Simulation summary

Within r²SCAN+rVV10, orthorhombic C6H4CoN4O2 in P212121, orthorhombic is found to have a cell volume per atom of 11 Å³/atom. When C6H4CoN4O2 (P212121) is measured, the volume is 11.41 Å³/atom (293 K, diffraction).